Calculations on InGa<sub>2</sub>BSb<sub>4</sub> (space group Pm) ((001) plane strained biaxially by +3%) with r2SCAN+D4 yield a cell volume per atom of 28 A^3/atom.

Calculations on ruthenium monoboride (RuB) (space group P-6m2) ((10-10) plane strained biaxially by +1%) with HSE06 yield a cell volume per atom of 10 A^3/atom.

Calculations on LaAu2Zn2 (space group I4/mmm) (+0.5% uniaxial strain along [001]) with PBEsol yield a cell volume per atom of 20 A^3/atom.

With TM, we obtain for Si5C3 (space group Amm2) (at 12 GPa) a cell volume per atom of 11 A^3/atom.

Calculations on NaLi<sub>2</sub>S<sub>9</sub> (space group Imm2) with HSEsol yield a cell volume per atom of 20 A^3/atom.

Calculations on In<sub>5</sub>AlSb<sub>6</sub> (space group Pmm2) with PBEsol yield a cell volume per atom of 34 A^3/atom.

Calculations on TiZrSnSe<sub>6</sub> (space group R3) with rVV10 yield a cell volume per atom of 25 A^3/atom.

With PBEsol, we obtain for ZrSc (space group Pbcm) (2:2 superlattice) a cell volume per atom of 23 A^3/atom.

Calculations on Zr3InB (space group Pm-3m) with PBEsol yield a cell volume per atom of 20 A^3/atom.

With PBEsol+D3, we obtain for K<sub>2</sub>SbO<sub>3</sub>F (space group I4mm) a cell volume per atom of 15 A^3/atom.

With PBE0-1/3, we obtain for BaSrInRh<sub>3</sub>O<sub>8</sub> (space group R3m) a cell volume per atom of 14 A^3/atom.

Calculations on BaSrH<sub>3</sub>Br (space group C2/m) with PBEsol yield a cell volume per atom of 19 A^3/atom.

With SevenNet-0 (machine-learned potential), we obtain for SnGe (space group P-3m1) a cell volume per atom of 30 A^3/atom.

Calculations on Y<sub>2</sub>ZrScP<sub>2</sub> (space group Immm) ((001) plane strained biaxially by +0.8%) with r2SCAN+D3(BJ) yield a cell volume per atom of 21 A^3/atom.

Calculations on CaLaRu<sub>2</sub>Sn<sub>2</sub> (space group P4mm) with mBEEF yield a cell volume per atom of 24 A^3/atom.

With HSE06, we obtain for Cd<sub>3</sub>Hg<sub>2</sub>STe<sub>4</sub> (space group R3m) a cell volume per atom of 33 A^3/atom.

With r2SCAN, we obtain for Cd2HgTe3 (space group Cmc21) a cell volume per atom of 35 A^3/atom.

Calculations on Al<sub>4</sub>AsSb<sub>3</sub> (space group I-42m) with vdW-DF-cx yield a cell volume per atom of 28 A^3/atom.

Calculations on Ca<sub>4</sub>P<sub>2</sub>IBr (space group P2/m) with r2SCAN yield a cell volume per atom of 29 A^3/atom.

Calculations on HfZr3Ni2 (space group P4mm) with r2SCAN yield a cell volume per atom of 18 A^3/atom.

With PBEsol, we obtain for wurtzite MnTe (space group P63mc) (remark: not the ground state) a cell volume per atom of 31 A^3/atom. Experiment gives MnTe (P63/mmc) a volume of 25.70 Å³/atom (300 K, diffraction).

With MS-B86bl, we obtain for TiTaNb2Ge2 (space group P4mm) a cell volume per atom of 17 A^3/atom.

Calculations on AsSeCl (space group P3m1) with PET-OMat-S+D3(BJ) (machine-learned potential) yield a cell volume per atom of 24 A^3/atom.

With r2SCAN+SOC, we obtain for Mo<sub>4</sub>AlPt<sub>3</sub> (space group Amm2) a cell volume per atom of 15 A^3/atom.

Calculations on silica (SiO<sub>2</sub>) (space group Pnma) with PBEsol yield a cell volume per atom of 8 A^3/atom. Experimentally, SiO2 (P3121) has a volume of 12.56 Å³/atom (diffraction).

With MS-PBEl, we obtain for C15 TiCo<sub>2</sub> a cell volume per atom of 12 A^3/atom. When it is measured, the volume is 12.55 Å³/atom (diffraction).

Calculations on zinc-blende gallium antimonide (space group F-43m) (1.5 GPa) with PBEsol yield a cell volume per atom of 28 A^3/atom.

With HSE06, we obtain for V<sub>2</sub>Cr<sub>3</sub> (space group I4/mmm) a cell volume per atom of 12 A^3/atom.

Calculations on L12 TaCo<sub>3</sub> (space group Pm-3m) with LDA yield a cell volume per atom of 11 A^3/atom. In experiments on TaCo3 (Pm-3m), the volume is 12.36 Å³/atom (diffraction).

Calculations on Rb<sub>2</sub>LiTlI<sub>4</sub> (space group P2/m) with r2SCAN+rVV10+SOC yield a cell volume per atom of 41 A^3/atom.

With HSE03, we obtain for BaAu (space group P63/mmc) a cell volume per atom of 36 A^3/atom. In the lab, BaAu (Pnma) shows a volume of 32.83 Å³/atom (diffraction).

Calculations on V<sub>2</sub>Fe (space group P-3m1) (2.5 GPa) with HSE06 yield a cell volume per atom of 12 A^3/atom.